First-principles data

[CAM-B3LYP] rutile (TiO2), based on the r2SCAN crystal structure: theoretical least direct gap = 6.50 eV; vs experiment: smallest direct gap = 3.2 eV (rutile)
[PBE0] CdTl4I6 (P4/mnc): theoretical least direct gap = 3.52 eV; vs experiment: band gap = 2.8 eV (direct)
[evGW0] alpha-CaSiN2, based on the r2SCAN crystal structure: theoretical least direct gap = 5.61 eV; vs experiment: optical gap = 4.5 eV (at an unstated temperature, by diffuse reflectance)
[PBE0] HgBa2S5 (Pnma), lattice parameters and atomic positions from r2SCAN+rVV10: theoretical least direct gap = 3.39 eV
[G0W0 from r2SCAN] FeSi-type OsSi, based on the r2SCAN crystal structure: theoretical least direct gap = 0.84 eV; vs experiment: band gap = 0.34 eV (direct)
[HSEsol] calcite-type GaBO3 (R-3c): theoretical least direct gap = 6.48 eV
[HSE06] ferroelectric Sn2P2S6 (remark: it relaxed far from the starting structure): theoretical least direct gap = 3.00 eV
[an optimally tuned hybrid with spin-orbit coupling] CdBi2S4 (C2/m), lattice parameters and atomic positions from r2SCAN+rVV10: theoretical least direct gap = 1.72 eV